Calculated properties

## wurtzite boron phosphide, at 10 GPa
WC results
volume: 11.2 Å³ per atom
experiment: BP (F-43m) at ambient pressure: volume = 11.77 Å³/atom (diffraction)

## Sc2Pt8AlSb (R3m), at 3 GPa
PET-OMat-S (machine-learned potential) results
volume: 17.7 Å³ per atom

## Na2TaNbO6 (R-3)
MACE-MPA-0+D3(BJ) (machine-learned potential) results
volume: 12.0 Å³ per atom

## IrCo2Cu2Al10 (P4mm)
PET-OMAD-S (machine-learned potential) results
volume: 15.5 Å³ per atom

## VS2 (vanadium disulfide) (P-3m1), +1.2% biaxial strain in the (0001) plane
DFT-LDA results
volume: 15.8 Å³ per atom

## ordered Hf0.75Zr0.25O2 (Amm2), -0.75% biaxial strain in the (010) plane
PET-OMAD-S (machine-learned potential) results
volume: 10.8 Å³ per atom

## BaPbCuO3 (Imm2), at 2.5 GPa
GGA-PBEsol results
volume: 15.6 Å³ per atom

## TaCo (P-6m2)
GGA-PBEsol results
volume: 14.1 Å³ per atom

## Pd4S5F3 (Imm2), at 6 GPa
GGA-PBEsol results
volume: 15.5 Å³ per atom

## Zr4C3N (Pm-3m)
GGA-PBEsol results
volume: 12.5 Å³ per atom

## KSn2SbF2 (P-6m2), at 2 GPa
rev-vdW-DF2 results
volume: 23.7 Å³ per atom

## hexagonal ReB2 (P63/mmc), at 3 GPa
r²SCAN results
volume: 9.0 Å³ per atom
experiment: ReB2 (P63/mmc) at ambient pressure: volume = 9.08 Å³/atom (diffraction)

## NbH5 (I4/m)
r²SCAN+D3(BJ) results
volume: 5.9 Å³ per atom

## ordered Sn0.2Si0.8C (Cm), -1% uniaxial strain along [010]
GGA-PBEsol results
volume: 11.2 Å³ per atom

## Co2NiSi6 (Immm)
MACE-MPA-0 (machine-learned potential) results
volume: 13.1 Å³ per atom

## ordered Ga0.5Al1.5O3 (R-3), +1% biaxial strain in the (0001) plane
GGA-PBE results
volume: 9.7 Å³ per atom